Comparing methods with experiment: static dielectric constant

KNbO3 (Amm2)
- lab: 700 (perovskite, 298 K)
- lab: 1000 (component associated with r42)
- calculated, PBE: 332.8

clinometaborite (HBO2)
- lab: 4.21 (HBO2-II, ceramic, 94.7% dense, cold sintered, microwave frequency)
- calculated, r²SCAN: 4.2

La2Ti2SiO9 (C2/m)
- lab: 28 (powder, microwave dielectric measurement at 5 GHz)
- calculated, r²SCAN: 31.9

CaSiO3-walstromite
- lab: 6.17 (wollastonite, 293 K)
- lab: 6 (wollastonite, at 10 kHz)
- lab: 6.6 (wollastonite, ceramic, at 1 MHz)
- lab: 6.57 (wollastonite, 60 Hz, 250 mesh powder in liquid, powder in dielectric liquid)
- calculated, r²SCAN: 8.6

MoS2 (P63/mmc)
- lab: 15.4 (2H, in the basal plane, infrared reflectivity)
- lab: 6.28 (2H, along c, infrared reflectivity)
- calculated, LDA: 12.9

BaHo2CuO5 (Pnma)
- lab: 15.3 (at 10.48 GHz)
- calculated, RPBE: 24.8
- calculated, r²SCAN, with PBEsol+U's ε∞: 18.1
- calculated, BLYP: 24.1
- calculated, LDA: 21

stibnite Sb2S3
- lab: 15 (in the basal plane)
- lab: 180 (along c)
- calculated, HSE06: 68
- calculated, LDA: 77.5
- calculated, PBE0: 80.6
- calculated, PBEsol: 70.6
- calculated, PBE+D3: 74.8

antiferrodistortive SrTiO3
- lab: 20000 (tetragonal perovskite, 4 K, low-temperature saturation value, quantum paraelectric)
- lab: 25460 (perovskite, single crystal, fit to experimental dielectric data)
- calculated, LDA: 312
- calculated, PBEsol+U+D3(BJ)-ATM: 86.57

6H-SiC (P63mc)
- lab: 10 (6H, 300 K)
- lab: 9.7 (6H)
- lab: 9.6 (6H, 298 K)
- calculated, HSE06: 9.7
- calculated, PBEsol: 10.6
- calculated, r²SCAN: 9.92
- calculated, r²SCAN+D3(BJ): 9.881
- calculated, PBE: 10.49

BN (P63/mmc)
- lab: 4 (hexagonal, ceramic, hot isostatically pressed, porosity up to 2%)
- calculated, r²SCAN: 5

melilite-type Ca2MgSi2O7
- lab: 7.97 (along c, two-terminal capacitance at 1 MHz)
- lab: 11.7 (in the basal plane, 295 K, capacitance)
- lab: 11.83 (in the basal plane, two-terminal capacitance at 1 MHz)
- calculated, PBE+D3: 11.5
- calculated, PBEsol: 12.3
- calculated, HSE06: 11.5
- calculated, LDA: 11.2
- calculated, PBE0: 11.6

Cu3Nb2O8 (P-1)
- lab: 15.1 (polycrystal, 95% dense, Hakki-Coleman microwave resonator)
- calculated, r²SCAN+U, with HSE06's ε∞: 15.1
- calculated, r²SCAN and HSE06: 10.9

calciotantite (CaTa4O11)
- lab: 52.3 (along c, LCR meter)
- lab: 30 (in the basal plane, LCR meter)
- calculated, PBE: 45.4
- calculated, revPBE: 53.4
- calculated, PBEsol: 37.6
- calculated, LDA: 33
- calculated, HSE06: 36.6

NaV2O5 (Pmmn)
- lab: 10.2 (single crystal, along a, far-infrared interference fringes at 1.2 THz)
- calculated, revPBE+D3: 11.9
- calculated, BLYP: 11.8
- calculated, r²SCAN+rVV10, with PBEsol+U's ε∞: 13.4
- calculated, PBEsol: 12.3
- calculated, r²SCAN, with PBEsol+U's ε∞: 13.2

MgO (Fm-3m)
- lab: 9.65 (cubic, 298 K)
- lab: 10 (cubic)
- lab: 9.8 (at 10 GHz)
- calculated, PBEsol+D3(BJ): 9.611
- calculated, PBE: 10.89
- calculated, PBEsol: 9.996
- calculated, LDA: 9.663
- calculated, RPBE: 12

zinc-blende GaAs
- lab: 13 (300 K)
- lab: 12.9 (zincblende)
- lab: 13.1 (cubic)
- lab: 13.2 (zincblende, 300 K)
- calculated, PBEsol: 16.2
- calculated, LDA: 15.8
- calculated, PBE0: 12.6
- calculated, r²SCAN: 13.6
- calculated, HSE06: 12.9